First-principles data

At the PET-OMat-S (machine-learned potential) level, tetragonal Sc₂VZnN (space group P4/mmm) shows a min. optical phonon freq. at Γ (imag. as negative) of 113.6 cm⁻¹.

According to r²SCAN, CaYAgSSe2 (space group Cmcm) has an atomic volume of 23.4 Å³ per atom.

According to r²SCAN, tetragonal Zn₂SnTe₄ (space group P4̄2m) has a density ρ of 5.595 g/cm^3, a nearest-neighbor distance averaged over all atoms of 2.681 angstrom, an a-axis lattice constant of 6.109 angstrom, a c lattice constant of 6.043 angstrom and an average distance from Te to its 3 nearest neighbors of 2.704 angstrom.

At the GAM level, orthorhombic Pt₃Au₆ZnHg₂ (space group Cmm2) (ε_biax = -1% in the (100) plane) shows an atomic volume of 18.2 Å³ per atom.

At the r²SCAN level, RbLi2BiBr3Cl3 (space group P1) shows an average distance from Br to its 3 nearest neighbors of 2.836 angstrom.

According to r²SCAN, MoSi2-type Ti2Pd (space group I4/mmm) (-2.25% uniaxial strain along [100]) (remark: without LO-TO splitting) has a highest-frequency Γ mode without LO–TO splitting of 319 cm⁻¹.

According to GGA-PBEsol, orthorhombic Zr₂Se (space group Cmcm) has a DOS near EF (about ±0.4 eV) of 0.587 states/eV per atom and a Γ-point frequency of the computational cell's topmost phonon branch of 247.2 cm⁻¹.

At the r2SCAN+SOC level, NaGeSb (space group P63mc) (+1% biaxial strain in the (0001) plane) (remark: doubtful: the gap is so narrow that the bands may be crossed or inverted) shows a computed direct band gap of 0.420 eV.

At the Tersoff (force field) level, wurtzite GaN (space group P63mc) (+2% biaxial strain in the (10-10) plane) (remark: without LO-TO splitting) shows a highest-frequency Γ mode without LO–TO splitting of 766 cm⁻¹. As measured, unstrained GaN (P63mc) has a highest zone-centre phonon of 692 cm⁻¹ (300 K, inelastic x-ray scattering).

At the optB88-vdW level, trigonal ScHfN (space group P3m1) shows a (ρλ)_ab of 13.81 10⁻¹⁶ Ω m² and a ρλ product along [001] of 21.39 10⁻¹⁶ Ω m².

At the PBEsol+DMFT level, orthorhombic HfRhPtPd (space group Pmmm) shows a largest long-lived d-shell local moment in the paramagnetic state of 0.127 μB, a maximum instantaneous local moment of a d shell of 1.203 μB and an effective mass enhancement of 1.085.

At the LDA level, trigonal InSiO₃ (space group P3̄1m) shows a hole eff. mass (directional harmonic avg.) of 0.982 m₀, a GH of 56.55 GPa, a Young's modulus (Voigt–Reuss–Hill average) of 148.6 GPa, a C11 of 251.6 GPa, a C12 of 104.0 GPa and a C13 of 81.40 GPa.

At the r²SCAN level, tetragonal ScGaAl₂N₄ (space group P4̄2m) (uniaxial [001] strain of -4.5%, laterally clamped) shows a strain energy per atom of 19.54 meV/atom and a uniaxial stress (tension positive) of -11.75 GPa.

According to HSEsol, Ti2CuGe (space group P4/mmm) (-0.5% biaxial strain in the (001) plane) has a min. optical phonon freq. at Γ (imag. as negative) of 131.9 cm⁻¹.

According to r2SCAN+rVV10, monoclinic HfWMo₂Se₈ (space group C2) has a density ρ of 7.578 g/cm^3, a nearest-neighbor distance averaged over all atoms of 2.548 angstrom, an a-axis lattice constant of 6.838 angstrom, a unit-cell parameter b of 11.75 angstrom, a c lattice constant of 6.693 angstrom and an angle between the a and c axes of the conventional cell of 104.9 deg.

According to rMS-RPBEl, monoclinic Sc₅AlN₆ (space group P2/m) has a hole eff. mass (directional harmonic avg.) of 0.371 m₀.